First-principles data

MgZn₃S₄ (Pmn2₁) | PBEsol | computed band gap 2.36 eV [expt.: Zn0.75Mg0.25S (alloy, P63mc): band gap = 3.95 eV (film, 300 K, optical transmission)]
3C-SiC (F4̄3m), under biaxial strain of +1% in the (111) plane | GFN1-xTB (tight binding) | computed band gap 1.89 eV [expt.: unstrained SiC (3C, F-43m): band gap = 2.23 eV (300 K)]